How well do first-principles methods describe CsLi2BS3 (Pnma)?

Volume: calculated: r²SCAN+rVV10 22.55 Å³/atom; HSE06+D3 21.59 Å³/atom; r2SCAN 23.14 Å³/atom | experiment: 23.10 Å³/atom (diffraction)